DFT results

* Ir8SiGe3 [Pm]: DFT (PBEsol) volume per atom 13.9 Å^3/atom
* TiS2 (titanium disulphide) [R3m]: r²SCAN+D3(BJ) volume per atom 19.1 Å^3/atom [expt.: TiS2 (C2/m): volume = 39.12 Å³/atom (diffraction)]
* CaAlSi [I4_1md]: SevenNet-0 (machine-learned potential) volume per atom 22.2 Å^3/atom
* Si4C3Ge [Pmn2_1]: DFT (PBEsol) volume per atom 12.4 Å^3/atom